Simulation summary

W3MoO12 (P4/mmm), -2.4% biaxial strain in the (110) plane
functional: GGA-PBEsol
energy relative to the unstrained cell: 23.83 meV/atom
mean in-plane stress, positive in tension: -11.68 GPa

Pb2HfZrO6 (#107)
functional: MACE-MPA-0+D3(BJ) (machine-learned potential)
lowest optical phonon at the zone centre (negative if imaginary): -86.76 cm⁻¹

NbSi3C2Ge2 (Amm2), at 10 GPa
functional: LDA
density of states within about 0.2 eV of the Fermi level: 0.322 states/eV per atom

L10 NiFe (P4/mmm)
functional: PET-OMat-S (machine-learned potential)
remark: without LO-TO splitting
top optical phonon: 283 cm-1

MoOBr (#216)
functional: GGA-PBE
remark: not the ground state
density: 4.704 g/cm³
mean distance to the nearest neighbour: 2.292 Å
lattice constant a: 10.27 Å
mean distance from the O site to its 3 nearest neighbours: 2.070 Å

rock-salt germanium monosulfide (#225)
functional: GGA-PBEsol
volume: 19 Å³/atom
observed: GeS (Pnma): volume 20.48 Å³/atom (diffraction)

ZrSiGe2S8 (Immm)
functional: MACE-MPA-0 (machine-learned potential)
lowest optical phonon at the zone centre (negative if imaginary): -217.7 cm⁻¹

Ba2CuWO6 (#139)
functional: GGA-PBEsol
volume: 13 Å³/atom
observed: Ba2CuWO6 (I4/m): volume 13.37 Å³/atom (diffraction)

CuMgSe2 (P-6m2)
functional: PBE+D3(BJ)
volume: 23 Å³/atom

Ga5AlBi6 (#8)
functional: GGA-PBE
volume: 33 Å³/atom

MgPb2Zn3Se6 (#157)
functional: LDA
hole mass (harmonic mean over directions): 0.440 m_e

SnSiO4 (#14), P = 2 GPa
functional: GGA-PBEsol
calculated band gap: 2.2 eV

purple plague (AuAl2)
functional: LDA
volume: 18 Å³/atom
observed: volume 18.00 Å³/atom (diffraction)

Ti2GeSi3 (C2), +1.5% shear strain between [100] and [010]
functional: SevenNet-0 (machine-learned potential)
energy relative to the unstrained cell: 0.533 meV/atom
shear stress: 0.778 GPa

wurtzite gallium(III) nitride
functional: PET-OMAD-S (machine-learned potential)
volume: 11 Å³/atom
observed: volume 11.52 Å³/atom (diffraction)

WS2, sheet, +1.5% biaxial strain in its plane
functional: GGA-PBE
lowest optical phonon at the zone centre (negative if imaginary): 284.4 cm⁻¹